Simulation summary

LiLu2Ir [Fm-3m]; DFT-r2SCAN; bare conduction-electron plasma energy E_p 4.37 eV; lowest bulk plasmon energy 11.81 eV; solar absorptance at zero transmittance 51 %; light transmittance τ_v of a 10 nm layer 42 %; average interband ε₂ between 800 and 2500 nm 20
LaCuSi3 (lanthanum copper silicide) [I4mm]; DFT-r2SCAN; interband contribution to ε_2 at 0.5 eV 43; interband contribution to ε_2 at 0.75 eV 42; interband contribution to ε_2 at 1 eV 38; interband contribution to ε_2 at 1.25 eV 36; interband contribution to ε_2 at 1.5 eV 31; interband contribution to ε_2 at 2 eV 30
Ba2RhNbO6 (barium rhodium niobium oxide) [P6_3/mmc]; r²SCAN shifted to the HSE06 gap; refractive index for 589 nm light polarised normal to the c axis 2.45; refractive index n_c at 589 nm 2.53
CoBO3 [P-1]; r²SCAN+U; unsigned quadrupole coupling constant (QCC) of B 2.70 MHz; B NQR frequency ν_NQR (highest line) 1.35 MHz
NaBiO2 [P2/c]; DFT-r2SCAN; mean atomic volume 16 Å3/atom [observed: NaBiO2 (C2/c): volume = 15.60 Å³/atom (diffraction)]
intermetallic La5Sc2Mg [I4mm]; DFT-r2SCAN; shortest La–La distance 3.32 Å; La–Mg nearest-neighbor distance 3.51 Å; La–Sc nearest-neighbor distance 3.51 Å
CsFeAsF6 [C2]; r²SCAN+U; distance to the convex hull 118 meV per atom; D_calc 3.67 g/cm3
Sc2AsSe [P4/mmm]; DFT-r2SCAN; interband contribution to ε_2 at 0.5 eV 4.6; interband contribution to ε_2 at 0.75 eV 3.6; interband contribution to ε_2 at 1 eV 3.0; interband contribution to ε_2 at 1.25 eV 3.8; interband contribution to ε_2 at 1.5 eV 4.2; interband contribution to ε_2 at 2 eV 5.9
Y6AgGa2 [Immm]; DFT-r2SCAN; spectral width of the hyperbolic regime 0.00 eV; average interband ε₂ between 800 and 2500 nm 37
Zr2Mn3Ni [R-3m]; DFT-r2SCAN; relative change in magnetic moment per unit volumetric strain, (dM/M)/(dV/V) 0.96; bulk modulus 109 GPa
Zr2VS4 (zirconium vanadium sulfide) [C2/m]; DFT-r2SCAN; formation energy -1.7 eV per atom
Ba2CdPuO6 (barium cadmium plutonium oxide) [P2_1/c]; r²SCAN shifted to the HSE06 gap; n(589 nm) for E ⊥ bc 2.15; n (E ∥ b, λ = 589 nm) 2.17; refractive index n_c at 589 nm 2.19